Ag₂BaSSiTe₃ [P1, No. 1], neutral antisite S on the Te sublattice (S_Te) (site 2 of 3), supercell of 32 atoms by r²SCAN -> calculated widest band gap in the vicinity of the Fermi level 0.893 eV, calculated ε(lowest unoccupied) − ε(highest occupied) 0.893 eV
ordered GaTe₀.₅Se₀.₁₂₅S₀.₃₇₅ [Pm, No. 6], Br replacing Te (Br_Te) (site 4 of 4), 1/8 substitution by EV93 (remark: doubtful) -> calculated widest band gap in the vicinity of the Fermi level 0.852 eV
wurtzite MgSe, Ir replacing Mg (Ir_Mg), 1/36 substitution by r²SCAN0 -> calculated widest band gap in the vicinity of the Fermi level 3.329 eV, calculated ε(lowest unoccupied) − ε(highest occupied) 3.329 eV, net spin magnetic moment per cell 3 μ_B, maximum spin magnetic moment on a single atom 2.003 μ_B [lab value: undoped MgSe (zinc blende, F-43m): band gap = 4.05 eV (300 K)]
HgSe₆Zn₅ [R3, No. 146] by DD-r²SCANH -> calculated widest band gap in the vicinity of the Fermi level 2.038 eV, calculated ε(lowest unoccupied) − ε(highest occupied) 2.038 eV
AlPSi [P3m1, No. 156], In replacing Al (In_Al) (next to 3 P and 1 Si), 1/18 substitution by HSE -> calculated widest band gap in the vicinity of the Fermi level 1.806 eV, calculated ε(lowest unoccupied) − ε(highest occupied) 1.806 eV
AlAs₄BGa₂ [Cm, No. 8], neutral Cu interstitial (Cuᵢ), supercell of 48 atoms by GGA-PBEsol -> calculated widest band gap in the vicinity of the Fermi level 0.403 eV, calculated ε(lowest unoccupied) − ε(highest occupied) 0.000 eV
Ca2CrN3 [P-1], Sc substituting for Ca (site 1 of 2), 1 in 12 by rSCAN -> calculated widest band gap in the vicinity of the Fermi level 0.733 eV, calculated ε(lowest unoccupied) − ε(highest occupied) 0.000 eV
ordered In₀.₇₅Al₀.₂₅P₀.₇₅As₀.₂₅ [R3m, No. 160], Se replacing As (Se_As) (next to 4 In), 1/6 substitution by HSE -> calculated widest band gap in the vicinity of the Fermi level 1.289 eV, calculated ε(lowest unoccupied) − ε(highest occupied) 0.000 eV
CdS₆Zn₅ [R3, No. 146], neutral S self-interstitial (Sᵢ), supercell of 24 atoms by HSE12 -> calculated widest band gap in the vicinity of the Fermi level 3.359 eV, calculated ε(lowest unoccupied) − ε(highest occupied) 3.359 eV
CuO₄S, two-dimensional (2D) nanosheet by HSE (remark: doubtful) -> calculated widest band gap in the vicinity of the Fermi level 3.510 eV
CsLiTeCl6 [P312], neutral Cl vacancy, 27-atom cell by GGA-PBEsol (remark: doubtful) -> calculated widest band gap in the vicinity of the Fermi level 1.216 eV
S₂Se [P1, No. 1], In replacing Se (In_Se) (site 1 of 2), 1/12 substitution by rVV10 (remark: doubtful: the moment doesn't fit the electron count, so bands are partly filled on this k-mesh) -> calculated widest band gap in the vicinity of the Fermi level 0.786 eV, calculated ε(lowest unoccupied) − ε(highest occupied) 0.000 eV
Cl₄FTiTl₂ [P4/mmm, No. 123], neutral Cl vacancy (V_Cl), supercell of 32 atoms by r²SCAN (remark: doubtful) -> calculated widest band gap in the vicinity of the Fermi level 1.830 eV, calculated ε(lowest unoccupied) − ε(highest occupied) 0.066 eV
Sr2OI2 [Ibam], Br substituting for I, 1 in 12 by HSE -> calculated widest band gap in the vicinity of the Fermi level 4.445 eV, calculated ε(lowest unoccupied) − ε(highest occupied) 4.445 eV
CdHg2Zn2Te5 [Cm], neutral Hg vacancy (site 1 of 2), 30-atom cell by HSE -> calculated widest band gap in the vicinity of the Fermi level 0.877 eV, calculated ε(lowest unoccupied) − ε(highest occupied) 0.000 eV
BGa₂P₃ [P3m1, No. 156] by DD-RSH-CAM -> calculated widest band gap in the vicinity of the Fermi level 1.690 eV, calculated ε(lowest unoccupied) − ε(highest occupied) 1.690 eV
Au₄S₃Tl₂ [Pmmn, No. 59], Pb replacing Au (Pb_Au) (site 2 of 2), 1/16 substitution by HSE -> calculated widest band gap in the vicinity of the Fermi level 1.276 eV, calculated ε(lowest unoccupied) − ε(highest occupied) 0.000 eV [lab value: undoped Au4S3Tl2 (phase not stated): band gap = 1.63 eV (direct)]
delafossite CuGaO₂, Te replacing Cu (Te_Cu), dopant: Te, 14.3% by HSE -> calculated widest band gap in the vicinity of the Fermi level 0.744 eV, calculated ε(lowest unoccupied) − ε(highest occupied) 0.000 eV, net spin magnetic moment per cell 1 μ_B, maximum spin magnetic moment on a single atom 0.283 μ_B [lab value: undoped CuGaO2 (R-3m): band gap = 2.55 eV (powder, optical absorption)]
ordered Hf₀.₂₅Zr₀.₇₅SSe [P3m1, No. 156], neutral S vacancy (V_S) (next to 1 Hf and 2 Zr), supercell of 36 atoms by r²SCAN+SOC -> calculated widest band gap in the vicinity of the Fermi level 1.123 eV, calculated ε(lowest unoccupied) − ε(highest occupied) 0.000 eV
AgBiBr₂S [Cmcm, No. 63], P replacing S (P_S), 1/6 substitution by rVV10 -> calculated widest band gap in the vicinity of the Fermi level 0.284 eV, calculated ε(lowest unoccupied) − ε(highest occupied) 0.000 eV
GSO (Gd₂O₅Si) by HSE -> calculated widest band gap in the vicinity of the Fermi level 6.338 eV, calculated ε(lowest unoccupied) − ε(highest occupied) 6.338 eV, maximum spin magnetic moment on a single atom 6.881 μ_B [lab value: band gap = 5.95 eV (monoclinic, single crystal)]
O₈SiZr₃ [I-42m, No. 121], N replacing O (N_O) (4-fold site), 1/32 substitution by GGA-PBEsol -> calculated widest band gap in the vicinity of the Fermi level 2.904 eV, calculated ε(lowest unoccupied) − ε(highest occupied) 0.346 eV
t-LaO₄V by DSH -> calculated widest band gap in the vicinity of the Fermi level 6.139 eV, calculated ε(lowest unoccupied) − ε(highest occupied) 6.139 eV [lab value: LaO4V (monoclinic monazite, P21/c): band gap = 3.5 eV (powder)]
Sr3Sc2Cu2O5Se2 [I4/mmm], S substituting for Se, 1 in 4 by GW (G0W0@PBEsol) -> calculated widest band gap in the vicinity of the Fermi level 2.607 eV, calculated ε(lowest unoccupied) − ε(highest occupied) 2.607 eV [lab value: undoped Sr3Sc2Cu2O5Se2 (I4/mmm): band gap = 2.9 eV]